{"compound": "barium manganese antimonide BaMnSb2", "space_group": "#139", "system": "+1% strain applied along the [110] axis", "method": "GGA-PBEsol", "volume [Å3/atom]": 29.1, "measured": "unstrained BaMnSb2 (I4/mmm): volume = 31.22 Å³/atom (diffraction)"}
{"compound": "LaYO3", "space_group": "P-3m1", "method": "r²SCAN", "volume [Å3/atom]": 15.0}
{"compound": "palladium nickel germanide PdNiGe2", "space_group": "#11", "system": "-1.5% (010) biaxial strain", "method": "GGA-PBEsol", "volume [Å3/atom]": 14.4}
{"compound": "hafnium niobium nitride Hf5NbN6", "space_group": "#164", "method": "r²SCAN", "volume [Å3/atom]": 11.4}